Computed values

1. Gd<sub>2</sub>CN<sub>2</sub>O<sub>2</sub> in P-3m1, trigonal, +0.8% biaxial strain in the (0001) plane: vdW-DF2 largest spin moment on one atom 6.754 μB
2. LuTiZr6 in P-6m2: MACE-MPA-0 (machine-learned potential) volume 23.0 Å³/atom
3. LiIrS<sub>2</sub> in P-3m1, trigonal: DFT (LDA) (remark: doubtful) mean electronic relative permittivity 12.74, long-wavelength refractive index (mean over directions) 3.569
4. HfBr<sub>2</sub>I<sub>2</sub> in Cmmm, orthorhombic: HSEsol theoretical band gap 1.90 eV
5. VZnCd2In3 in C2/m: DFT-HSE06 (remark: doubtful: it includes the strain energy of another functional's geometry) energy of formation 0.14 eV/atom
6. In<sub>6</sub>TeSe<sub>2</sub>S<sub>3</sub> in P3m1, trigonal, -3% uniaxial strain along [11-20]: DFT-r2SCAN theoretical smallest direct gap 0.173 eV
7. Y<sub>3</sub>Ga<sub>5</sub>O<sub>12</sub> in Ia-3d, cubic: DFT-r2SCAN (remark: without LO-TO splitting) top optical phonon 750 cm-1
8. Ni<sub>3</sub>Se<sub>2</sub> in Cmcm, orthorhombic: DFT-PBEsol volume 13.4 Å³/atom; vs observed: Ni3Se2 (R32): volume 15.21 Å³/atom (diffraction)
9. Li4FeAs2 in Immm: DFT-PBEsol density of states within about 0.2 eV of the Fermi level 0.540 states/eV per atom, spin polarisation near the Fermi level -41.60 %, magnetocrystalline anisotropy (positive for an easy axis) 0.138 meV/atom, magnetocrystalline anisotropy per volume (positive for an easy axis) 0.990 MJ/m³, orbital moment of the most magnetic element 0.122 μB, shear modulus (Hill average) 5.42 GPa
10. Hg<sub>2</sub>CaGe in Fm-3m, cubic: rev-vdW-DF2 volume 23.2 Å³/atom
11. Pd<sub>2</sub>PtCd<sub>2</sub>O<sub>8</sub> in C2/m, monoclinic: HSE12 theoretical band gap 3.02 eV
12. Cu<sub>2</sub>InAlO<sub>4</sub> in P2/m, monoclinic, +0.5% biaxial strain in the (100) plane: DFT-HSE06 theoretical band gap 2.09 eV